{"formula": "AlPS3Se", "sg": "P1", "xc": "r2SCAN", "lattice parameter a [Å]": 5.630, "cell parameter along the b axis [Å]": 5.735, "c [Å]": 5.906, "ρ [g/cm³]": 2.719, "avg. NN distance r_NN [Å]": 2.115, "mean nearest-neighbour (NN) distance of aluminum for a coordination number of 4 [Å]": 2.306}
{"formula": "LaScGa6", "sg": "#123", "case": "Hg(Ga) (next to 8 Ga and 4 La), 1/24 substitution", "xc": "r2SCAN", "lattice parameter a [Å]": 4.315, "c [Å]": 8.484, "average nearest-neighbor distance at the 12-coordinate dopant site [Å]": 3.188, "volume change per atom [%]": 1.210}
{"formula": "KCr3S5", "sg": "#12", "xc": "r2SCAN", "remark": "not the ground state", "lattice parameter a [Å]": 19.39, "cell parameter along the b axis [Å]": 3.523, "c [Å]": 12.20}
{"formula": "Co2C", "sg": "#58", "xc": "PBEsol", "lattice parameter a [Å]": 4.296, "cell parameter along the b axis [Å]": 4.317, "c [Å]": 2.843, "ρ [g/cm³]": 8.179, "avg. NN distance r_NN [Å]": 1.878, "shortest nearest-neighbor distance [Å]": 1.878, "lab value": "a = 4.465 Å (powder, on the paper's own axes), density 7.67 g/cm³ (X-ray density)"}
{"formula": "Sr8RhAu2", "sg": "#12", "case": "Ag(Au), 1/6 substitution", "xc": "r2SCAN", "lattice parameter a [Å]": 13.45, "cell parameter along the b axis [Å]": 9.685, "c [Å]": 7.363, "average nearest-neighbor distance at the 7-coordinate dopant site [Å]": 3.310, "volume change per atom [%]": 0.554}
{"formula": "FeCoB2", "sg": "#38", "xc": "PBEsol", "lattice parameter a [Å]": 3.001, "cell parameter along the b axis [Å]": 2.812, "c [Å]": 7.242}
{"formula": "hexagonal Fe3Sn", "case": "Si(Sn), 25% Si-doped", "xc": "r2SCAN", "lattice parameter a [Å]": 5.376, "c [Å]": 4.308, "average nearest-neighbor distance at the 12-coordinate dopant site [Å]": 2.667, "volume change per atom [%]": -4.692}
{"formula": "Ba4Sn3O10", "sg": "#139", "xc": "r2SCAN", "lattice parameter a [Å]": 4.143, "c [Å]": 29.82}
{"formula": "Fe2Co3Pt5", "sg": "P4/mmm", "xc": "PBEsol", "lattice parameter a [Å]": 2.671, "c [Å]": 18.43, "ρ [g/cm³]": 15.96, "avg. NN distance r_NN [Å]": 2.633, "shortest nearest-neighbor distance [Å]": 2.625}
{"formula": "Y15RuO24", "sg": "#148", "xc": "r2SCAN", "lattice parameter a [Å]": 14.89, "c [Å]": 9.156}
{"formula": "CaPd4Sn2", "sg": "#140", "case": "Cu(Pd), 1/16 substitution", "xc": "r2SCAN", "lattice parameter a [Å]": 8.007, "c [Å]": 8.513, "average nearest-neighbor distance at the 11-coordinate dopant site [Å]": 2.861, "volume change per atom [%]": -0.459}
{"formula": "La2Pd3InGa4", "sg": "#21", "case": "Si(Ga) (site 1 of 3), 1/12 substitution", "xc": "PBEsol", "lattice parameter a [Å]": 6.093, "cell parameter along the b axis [Å]": 6.120, "c [Å]": 10.61, "average nearest-neighbor distance at the 4-coordinate dopant site [Å]": 2.439, "volume change per atom [%]": -0.454}